{"compound": "orthorhombic Ti4Co3Ni intermetallic", "space_group": "Amm2", "method": "SevenNet-0 (machine-learned potential)", "volume per atom [Å3/atom]": 13}
{"compound": "tetragonal Ru4FeGa5 intermetallic", "space_group": "P4/mmm", "method": "PBEsol", "volume per atom [Å3/atom]": 13}
{"compound": "Sn4Ge4Se3STe4", "space_group": "Cm", "method": "rev-vdW-DF2", "volume per atom [Å3/atom]": 27}
{"compound": "monoclinic TiMo2S3Se3", "space_group": "Cm", "method": "rVV10", "volume per atom [Å3/atom]": 20}
{"compound": "La2Cu3CdSn4", "space_group": "P-4m2", "method": "MS2", "volume per atom [Å3/atom]": 22}
{"compound": "tetragonal IrCoGa2 intermetallic", "space_group": "P4/mmm", "method": "r2SCAN", "volume per atom [Å3/atom]": 13}
{"compound": "tetragonal NbS2 (niobium disulfide)", "space_group": "P42/mnm", "method": "HISS", "volume per atom [Å3/atom]": 20}
{"compound": "orthorhombic Nb5Pt intermetallic", "space_group": "Cmmm", "method": "r2SCAN", "volume per atom [Å3/atom]": 17}
{"compound": "monoclinic Ta2Si3C5", "space_group": "Cm", "method": "PET-OMat-S (machine-learned potential)", "volume per atom [Å3/atom]": 12}
{"compound": "rhombohedral ScHCl", "space_group": "R-3m", "method": "r2SCAN+D3(BJ)", "volume per atom [Å3/atom]": 15}
{"compound": "AlIn2Si3C3N3", "space_group": "P31m", "method": "PBE0", "volume per atom [Å3/atom]": 12}
{"compound": "Sc5Ir4In", "space_group": "P4/mmm", "method": "PBEsol", "volume per atom [Å3/atom]": 18}
{"compound": "rhombohedral osmium ruthenium arsenide Os7Ru2As6", "space_group": "R3", "method": "PBEsol", "volume per atom [Å3/atom]": 15}
{"compound": "face-centered cubic aluminum", "method": "EAM (force field)", "volume per atom [Å3/atom]": 16, "expt.": "volume 16.41 Å³/atom (diffraction)"}
{"compound": "monoclinic ZnCdHg4S2Se4", "space_group": "Cm", "method": "PET-MAD-S 1.6+D3(BJ) (machine-learned potential)", "volume per atom [Å3/atom]": 27}
{"compound": "triclinic Mg4As3P5", "space_group": "P1", "method": "PBEsol", "volume per atom [Å3/atom]": 24}
{"compound": "orthorhombic hafnium iron boride HfFeB4", "space_group": "Cmmm", "method": "r2SCAN", "volume per atom [Å3/atom]": 9}
{"compound": "Tl2CdSiTe4", "space_group": "I-42m", "method": "HSE06", "volume per atom [Å3/atom]": 33}
{"compound": "HgPtCl6", "space_group": "C2/m", "method": "SCAN+rVV10", "volume per atom [Å3/atom]": 24}
{"compound": "tetragonal Sc2PdCu2 intermetallic", "space_group": "I4/mmm", "method": "PET-OMat-S (machine-learned potential)", "volume per atom [Å3/atom]": 16}
{"compound": "orthorhombic LaMgPd2Hg intermetallic", "space_group": "F222", "method": "PBEsol", "volume per atom [Å3/atom]": 21}
{"compound": "tetragonal TaMnPt6 intermetallic", "space_group": "P4/mmm", "method": "SevenNet-0 (machine-learned potential)", "volume per atom [Å3/atom]": 16}
{"compound": "hexagonal FeB (iron monoboride)", "space_group": "P-6m2", "method": "rVV10", "volume per atom [Å3/atom]": 8, "expt.": "FeB (Pnma): volume 8.23 Å³/atom (300 K, diffraction)"}
{"compound": "monoclinic Cu2Ge3O8", "space_group": "C2/m", "method": "HSE06", "remark": "not the ground state", "volume per atom [Å3/atom]": 10}
{"compound": "hexagonal ZrAuGa intermetallic", "space_group": "P-6m2", "method": "PET-MAD-S 1.6 (machine-learned potential)", "volume per atom [Å3/atom]": 19}
{"compound": "monoclinic Hg2Zn4SSe5", "space_group": "Cm", "method": "PBEsol", "volume per atom [Å3/atom]": 24}
{"compound": "monoclinic Ti2V3Mo2 intermetallic", "space_group": "C2/m", "method": "HSE06", "volume per atom [Å3/atom]": 15}
{"compound": "monoclinic CsK5H4F2", "space_group": "C2/m", "method": "r2SCAN+D3(BJ)-ATM+SOC", "volume per atom [Å3/atom]": 22}
{"compound": "monoclinic Nb2TiSnS4Se4", "space_group": "C2/m", "method": "r2SCAN+rVV10", "volume per atom [Å3/atom]": 22}
{"compound": "rhombohedral Fe3CoNi intermetallic", "space_group": "R3m", "method": "EAM (force field)", "remark": "not the ground state", "volume per atom [Å3/atom]": 11}
{"compound": "monoclinic MnGa2O4 (manganese gallate)", "space_group": "C2/m", "method": "HSE06", "remark": "not the ground state", "volume per atom [Å3/atom]": 11}
{"compound": "Ba2CaNBi", "space_group": "P4/mmm", "method": "GAM", "volume per atom [Å3/atom]": 33}